Calculated properties

* LiMgAs (F-43m, cubic), electron transport: r2SCAN+SOC maximum power factor divided by relaxation time at 300 K 7.4 ×10¹⁰ W/(m K² s), maximum power factor divided by relaxation time at 600 K 20 ×10¹⁰ W/(m K² s), maximum power factor divided by relaxation time at 900 K 37 ×10¹⁰ W/(m K² s)
* Li2BaMg2Si2 (R-3m), Si 2p3/2 core level: HSE06 hybrid DFT (remark: The crystal has few states at the Fermi level, so the lifted electron may raise that level in the supercell, and the energy with it. In r2SCAN such crystals' lines lay up to 0.8 eV above those with the electron taken out) binding energy EB (EF = 0) 98.25 eV
* chalcopyrite silver indium sulfide (I-42d, tetragonal), electron transport: PBEsol on HSE06 bands ħω_max 43 meV
* BiInS (C2/m, monoclinic), absolute temperature 300 K: r2SCAN+rVV10 wavenumber below which vibrational modes carry 50% of the heat current 28 cm^-1, wavenumber below which vibrational modes carry 90% of the heat current 85 cm^-1
* monoclinic zinc metasilicate pyroxene: r2SCAN meta-GGA RMS displacement per Cartesian direction of O atoms at 0 K 5.6 pm, RMS displacement per Cartesian direction of O atoms at 300 K 8.9 pm, RMS displacement per Cartesian direction of Si atoms at 0 K 4.1 pm, RMS displacement per Cartesian direction of Si atoms at 300 K 6.9 pm, RMS displacement per Cartesian direction of Zn atoms at 0 K 4.4 pm, RMS displacement per Cartesian direction of Zn atoms at 300 K 9.0 pm
* Rb2Te2 (Pbam): r2SCAN+rVV10 RMS atomic displacement (Rb, a axis, 298 K) 0.158 Å, rms displacement of Rb along the b axis at 298 K 0.154 Å, r.m.s. amplitude of thermal vibration of Rb along the c-axis at T = 298 K 0.163 Å, RMS atomic displacement (Te, a axis, 298 K) 0.159 Å, rms displacement of Te along the b axis at 298 K 0.147 Å, r.m.s. amplitude of thermal vibration of Te along the c-axis at T = 298 K 0.134 Å
* ordered Mg₀.₂₅Cd₀.₇₅O (P-43m, cubic): r2SCAN+SOC (remark: The undoped crystal's own electrons and holes change the coefficient by 10 μV/K or more up to 10¹⁸ per cm³ at 600 K and up to 10¹⁹ at 900 K, and the second set's often at heavier doping and lower temperature too. Those values, of which some even have their sign reversed, hang on the gap, and on giving electrons and holes the same relaxation time. r2SCAN usually makes a gap too narrow. HSE06 gives these bands a gap of 1.83 eV) intrinsic electrical conductivity divided by the relaxation time at 600 K 0.0043 ×10¹⁸ per Ω m s, intrinsic electrical conductivity divided by the relaxation time at 900 K 0.11 ×10¹⁸ per Ω m s
* langasite-type BNGS, absolute temperature 300 K: r2SCAN meta-GGA median heat-carrier MFP 35 nm, v_median of heat-carrying phonons 2.6 km/s, κ-weighted median phonon relaxation time 13 ps
* AuSbSe (Cm, monoclinic): r2SCAN+rVV10 Au-projected mean phonon frequency 91 cm^-1, Sb-projected mean phonon frequency 115 cm^-1, Se-projected mean phonon frequency 134 cm^-1
* AgBiSnS4 (Imma): r2SCAN+rVV10 calculated smallest direct gap 0.81 eV, calculated E_gap with SO coupling 0.35 eV
* ThGeO₄ (thorium germanate) (I4₁/amd, tetragonal): r2SCAN meta-GGA V/N 14.4 A^3/atom [expt.: volume = 14.24 Å³/atom (diffraction)]
* NbFe6Ge6 (P6/mmm): DFT (PBEsol) Drude plasma frequency for carriers of each spin separately 1.6 eV, per-spin electronic density of states D(EF) 0.57 per eV per atom, λe-ph (spin-up and spin-down carriers, each) 1.07, transport e-ph coupling strength for each spin direction 1.02
* Cu₃Ta₇O₁₉ (P6₃/m, hexagonal): r2SCAN meta-GGA pressure coefficient dω/dp of the highest optical phonon 4.8 cm-1/GPa, Grueneisen coefficient of the highest-lying vibrational mode 1.04, lowest mode gamma of vibrations at 50 cm-1 or higher -1.87, bulk modulus 215 GPa
* InV3O8 (P1): HSE06 hybrid DFT electronic contribution to the dielectric constant 4.96, refractive index 2.23, optical anisotropy Δn 0.186, reflectance R (hν < Eg) 0.145, electronic part of the polarisability (αel) 20.2 Å³ per formula unit
* 8H-zinc sulphide (P6₃mc, hexagonal), sulfur 2p3/2 core state: HSE06 hybrid DFT binding energy with respect to the top of the valence band 160.34 eV
* La₆MgSn₂S₁₄ (P3, trigonal): HSE06 hybrid DFT electronic contribution to the dielectric constant 6.11, refractive index 2.47, optical anisotropy Δn 0.018, reflectance R (hν < Eg) 0.180, electronic part of the polarisability (αel) 84.8 Å³ per formula unit
* KNbO₃ (potassium niobate) (Amm2, orthorhombic), electron transport: r2SCAN+SOC Seebeck coefficient S at T = 300 K and doping concentration 1e+18 cm⁻³ -433 uV/K, Seebeck coefficient S at T = 300 K and doping concentration 1e+19 cm⁻³ -242 uV/K, Seebeck coefficient S at T = 300 K and doping concentration 1e+20 cm⁻³ -96 uV/K, Seebeck coefficient S at T = 300 K and doping concentration 1e+21 cm⁻³ -65 uV/K
* Ba₂ZrTiS₆ (R-3m, rhombohedral): r2SCAN meta-GGA (remark: has imaginary modes; may be too low, without LO-TO splitting) highest phonon frequency ω_max 461 cm^-1
* Nb3Rh (Pm-3n): r2SCAN meta-GGA superconducting gap Δ 0.082 meV, London penetration depth λL 61 nm, coherence length 800 nm, phonon-enhanced Sommerfeld coefficient 6.7 mJ/(K² mol of formula units), N_↑(EF) + N_↓(EF) 0.50 per eV per atom, ħω_p 3.9 eV
* Tl₂U₃MoO₁₂ (C2/m, monoclinic): r2SCAN+U E above hull 98 meV per atom, mass per unit volume 7.04 g/cm³
* Cu₂HgSiTe₃Se (Cm, monoclinic): r2SCAN+SOC (remark: The undoped crystal's own electrons and holes change the coefficient by 10 μV/K or more up to 10¹⁸ per cm³ at 300 K, up to 10¹⁹ at 600 K and up to 10²⁰ at 900 K, and the second set's often at heavier doping and lower temperature too. Those values, of which some even have their sign reversed, hang on the gap, and on giving electrons and holes the same relaxation time. r2SCAN usually makes a gap too narrow. HSE06 gives these bands a gap of 0.59 eV) undoped thermopower S at 300 K with relaxation time inversely proportional to the DOS -148 uV/K, undoped thermopower S at 600 K with relaxation time inversely proportional to the DOS -123 uV/K, undoped thermopower S at 900 K with relaxation time inversely proportional to the DOS -106 uV/K
* C₆H₈MnO₄ (C2/c, monoclinic): r2SCAN+rVV10 Mn-projected mean phonon frequency 187 cm^-1, H-projected mean phonon frequency 1655 cm^-1, C-projected mean phonon frequency 864 cm^-1, O-projected mean phonon frequency 504 cm^-1
* SnO (tin monoxide) (Pmn2₁, orthorhombic), absolute temperature 300 K: r2SCAN+rVV10 cutoff frequency for 50% of the phonon heat transport in 100 nm grains 53 cm^-1, cutoff frequency for 90% of the phonon heat transport in 100 nm grains 154 cm^-1
* Ca2P2O7·2H2O (P-1): r2SCAN meta-GGA mean onsite force constant of the calcium atoms 129 N/m, mean onsite force constant of the hydrogen atoms 260 N/m, mean onsite force constant of the phosphorus atoms 1033 N/m, mean onsite force constant of the oxygen atoms 395 N/m